{"formula": "FeGa5Sc", "sg": "P4/mmm, No. 123", "xc": "PET-OMat-S (machine-learned potential)", "remark": "without LO-TO splitting", "top optical phonon [cm⁻¹]": 284}
{"formula": "Li2Se3Si", "sg": "Cc, No. 9", "xc": "r²SCAN", "remark": "without LO-TO splitting", "top optical phonon [cm⁻¹]": 480}
{"formula": "Hf2SSe5Ti", "sg": "Cm, No. 8", "case": "external pressure of 1.5 GPa", "xc": "rVV10", "remark": "without LO-TO splitting", "top optical phonon [cm⁻¹]": 288}
{"formula": "Hg2S3Se3Zn4", "sg": "P3m1, No. 156", "case": "ε_[0001] = +2%, uniaxial", "xc": "PET-OMAD-S (machine-learned potential)", "remark": "without LO-TO splitting", "top optical phonon [cm⁻¹]": 318}
{"formula": "Lu2C3N6", "sg": "R-3c", "xc": "SevenNet-l3i5 (machine-learned potential)", "remark": "without LO-TO splitting", "top optical phonon [cm⁻¹]": 2292, "measured": "highest zone-centre phonon 2080 cm⁻¹ (infrared)"}
{"formula": "NaLuO2", "sg": "P63/mmc", "case": "at 6 GPa", "xc": "r²SCAN", "remark": "without LO-TO splitting", "top optical phonon [cm⁻¹]": 546}
{"formula": "Ta2NbWRu2", "sg": "Cmmm", "case": "-1.5% uniaxial strain along [001]", "xc": "GGA-PBEsol", "remark": "without LO-TO splitting", "top optical phonon [cm⁻¹]": 242}
{"formula": "Au2Rb2S4Th", "sg": "C2/m, No. 12", "xc": "MACE-MPA-0+D3(BJ) (machine-learned potential)", "remark": "without LO-TO splitting", "top optical phonon [cm⁻¹]": 277}
{"formula": "CoNi3Pd2", "sg": "P2/m, No. 10", "xc": "SevenNet-l3i5 (machine-learned potential)", "remark": "without LO-TO splitting", "top optical phonon [cm⁻¹]": 278}
{"formula": "FNaRb2Te", "sg": "P4/mmm, No. 123", "xc": "SevenNet-l3i5 (machine-learned potential)", "remark": "without LO-TO splitting", "top optical phonon [cm⁻¹]": 194}
{"formula": "Bi3AsSe3Te3", "sg": "R3m", "case": "on the lattice of Bi3SbSe3Te3", "xc": "rVV10", "remark": "without LO-TO splitting", "top optical phonon [cm⁻¹]": 168}
{"formula": "HfN2Zn", "sg": "I-42d, No. 122", "xc": "AM05", "remark": "without LO-TO splitting", "top optical phonon [cm⁻¹]": 751}